Computed values

## ordered Mg0.5Zn0.5S0.5Se0.5 (Cm), selenium-site phosphorus (next to 4 Zn), dopant: P, 16.7%
r2SCAN meta-GGA results
theoretical maximum bandgap in the neighbourhood of the Fermi energy: 2.437 eV
theoretical E_LUMO − E_HOMO: 0.000 eV

## Ga3Al4P6As (Cm), gallium-site lead (site 1 of 3), 1 of 9 replaced
r2SCAN meta-GGA results
theoretical maximum bandgap in the neighbourhood of the Fermi energy: 1.381 eV
theoretical E_LUMO − E_HOMO: 0.000 eV

## hexagonal YGaO3 (P63cm), Hg substituting for Ga, 1 in 6
r2SCAN meta-GGA results
theoretical maximum bandgap in the neighbourhood of the Fermi energy: 2.715 eV
theoretical E_LUMO − E_HOMO: 0.434 eV

## beta-V2O5 (P2_1/m), oxygen-site bromine (site 5 of 5), 1 of 20 replaced
TASK results
theoretical maximum bandgap in the neighbourhood of the Fermi energy: 1.165 eV
theoretical E_LUMO − E_HOMO: 0.000 eV
experimental value: undoped V2O5 (Pmmn): optical gap 2.31 eV (powder, diffuse reflectance)

## Li2YScSe4 (P2/m)
r2SCAN meta-GGA results
theoretical maximum bandgap in the neighbourhood of the Fermi energy: 1.699 eV
theoretical E_LUMO − E_HOMO: 1.699 eV

## 2H-WTe2 (P63/mmc), Sn substituting for Te, 1 in 16
HSE06 hybrid DFT results
remark: doubtful: the moment doesn't fit the electron count, so bands are partly filled on this k-mesh
theoretical maximum bandgap in the neighbourhood of the Fermi energy: 0.346 eV
theoretical E_LUMO − E_HOMO: 0.000 eV
total magnetic moment per cell: 0.500 μ_B
highest spin moment of any atom: 0.086 μ_B
experimental value: WTe2 (1T', 6-layer polytype): band gap 0.06 eV (quantum spin Hall monolayer on bilayer graphene/6H-SiC, ARPES)

## Ag2SnTe3 (Cc), Se substituting for Te (site 3 of 3), 1 in 18
HSE06 hybrid DFT results
theoretical maximum bandgap in the neighbourhood of the Fermi energy: 0.450 eV
theoretical E_LUMO − E_HOMO: 0.450 eV
experimental value: undoped Ag2SnTe3 (phase not stated): band gap 0.08 eV (electrical)

## WAlO4 (C2/m), tungsten-site antimony, 1 of 6 replaced
HSE06 hybrid DFT results
theoretical maximum bandgap in the neighbourhood of the Fermi energy: 2.133 eV
theoretical E_LUMO − E_HOMO: 0.200 eV
highest spin moment of any atom: 0.505 μ_B

## NbAsO5 (P4/n)
r2SCAN meta-GGA results
theoretical maximum bandgap in the neighbourhood of the Fermi energy: 3.664 eV
theoretical E_LUMO − E_HOMO: 3.664 eV

## ordered In0.5Ga0.5P0.5As0.5 (P-4m2), phosphorus-site antimony (next to 4 In), 1 of 8 replaced
r2SCAN meta-GGA results
theoretical maximum bandgap in the neighbourhood of the Fermi energy: 0.679 eV
theoretical E_LUMO − E_HOMO: 0.679 eV

## ZnCN2 (R-3m), neutral interstitial fluorine atom, 32-atom supercell
B1WC results
remark: doubtful: a hybrid seldom loses a moment, so this one has probably kept a false state from its start
theoretical maximum bandgap in the neighbourhood of the Fermi energy: 2.385 eV
theoretical E_LUMO − E_HOMO: 0.000 eV
total magnetic moment per cell: 0.000 μ_B
highest spin moment of any atom: 0.000 μ_B
experimental value: undoped ZnCN2 (I-42d): band gap 4.32 eV (indirect gap)

## Rb2KAg3Sb2 (R-3m), potassium-site sodium, 1 of 4 replaced
rSCAN results
theoretical maximum bandgap in the neighbourhood of the Fermi energy: 1.343 eV
theoretical E_LUMO − E_HOMO: 1.343 eV